## Cl2MnS4Sc2 [No. 139], applied [110]–[001] shear of +1.5%
PBE results
DOS within ~0.2 eV of EF: 0.529 states/eV per atom
largest local spin magnetic moment μ_spin: 3.283 μB
energy relative to the unstrained structure: 0.120 meV/atom
τ: 0.117 GPa

## Cd2PbSeTe2 [No. 8]
PBEsol results
directionally averaged hole effective mass (harmonic mean): 0.575 m_0

## Mg4Ni6O12Sb [No. 1]
PBE+U results
magnetic moment: 0.04 Bohr magnetons per atom

## In2PSb [No. 160], applied [1-100]–[11-20] shear of +3%
PET-MAD-S 1.6+D3(BJ) (machine-learned potential) results
energy relative to the unstrained structure: 2.196 meV/atom
τ: 0.784 GPa

## MoRh9 [No. 187]
rev-vdW-DF2 results
remark: doubtful: it includes the strain energy of another functional's geometry
formation energy: -0.01 eV atom⁻¹

## S7Se3Sn5 [No. 156], ordering with P3m1 symmetry, 30% of pairs unlike
PBE+D3(BJ) results
calculated bandgap: 0.73 eV
lab value: SnS1.4Se0.6 (alloy, P-3m1): band gap 1.65 eV (300 K, optical absorption)

## Al3As2P [No. 8]
PBE results
calculated bandgap: 1.46 eV

## Al3As2Ga2P3 [No. 8], biaxially strained by -3% in the (100) plane
LDA results
electron effective mass m*: 0.33 m_0

## 1T-PdSe2 [No. 164]
rev-vdW-DF2 results
volume: 19.9 A^3/atom
lab value: PdSe2 (Pbca): volume 21.20 Å³/atom (diffraction)

## CN2Nb3 [No. 59]
PBE results
volume: 11.0 A^3/atom

## Hg2SSe [No. 156]
PBEsol results
volumetric mass density: 7.802 g cm⁻³
average nearest-neighbor distance: 2.590 Å
unit-cell parameter a: 4.253 Å
average distance from the Hg site to its 4 nearest neighbors: 2.607 Å

## PdPtSi2 [No. 31], +2.4% [100] uniaxial strain, lateral dimensions fixed
PBEsol results
average nearest-neighbor distance: 2.429 Å
minimum distance from Pd to its nearest neighbors: 2.419 Å
longest Pd–X distance (X = first-shell neighbor): 2.927 Å